DFT results

At the DFT (PBEsol) level, Co5Ag6Au (P3m1) (remark: doubtful: it includes the strain energy of another functional's geometry) shows a formation enthalpy of 0.34 eV atom⁻¹. According to SevenNet-0 (machine-learned potential), Fe3Ni2 (C2/m) (-2.25% uniaxial strain along [001]) has an energy difference ΔE with respect to the unstrained lattice of 4.214 meV per atom and a uniaxial tensile stress (negative in compression) of -5.466 GPa. According to SCAN, C2Ge2Si3Sn (Cmm2) has an electronic density of states near the Fermi level (within about 0.2 eV) of 0.195 states/eV per atom. According to GLLB-SC, CuPt-ordered InGaP2 (R3m) (at 0.5 GPa) has a calculated Eg of 1.52 eV. In the lab, InGaP2 (R3m) at ambient pressure shows a band gap of 1.8 eV (spontaneously ordered sample, approximate value). At the PET-OMat-S (machine-learned potential) level, ordered HgSe0.75S0.25 (P-43m) (remark: without LO-TO splitting) shows a highest-frequency Γ mode without LO–TO splitting of 213 cm⁻¹. At the DFT (r2SCAN) level, CdMn3Te4 (P-3m1) (spins ferromagnetic) shows a calculated Eg of 0.00 eV. At the Tersoff (force field) level, a sheet of BN (+2.4% uniaxial strain along a shortest lattice vector) shows a lowest optical phonon frequency at Γ (imaginary shown as negative) of 886.1 cm⁻¹. At the DFT (PBE) level, Ca2MoO8W (I-4) shows a calculated Eg (direct) of 3.616 eV. At the PBE0@PBE level, CO6Si2 (C2) shows a calculated Eg of 8.72 eV. At the DFT (PBEsol) level, Al3AsSb2 (Imm2) shows a crystal density of 4.086 g/cm³, an average nearest-neighbor distance of 2.536 Å, a lattice parameter a of 4.250 Å, a unit cell dimension b of 12.74 Å, a length of lattice vector c of 5.995 Å and a ⟨d⟩ from the Al site to its 4 NNs of 2.602 Å. At the DFT (PBE) level, Mn9Zn7Sb8 (Fm-3m) shows a largest atomic spin magnetic moment of 2.580 Bohr magnetons. According to DFT (PBEsol), WP2 (Cmc21) has a V/N of 14.5 Å³/atom. In the lab, it shows a volume of 14.64 Å³/atom (diffraction).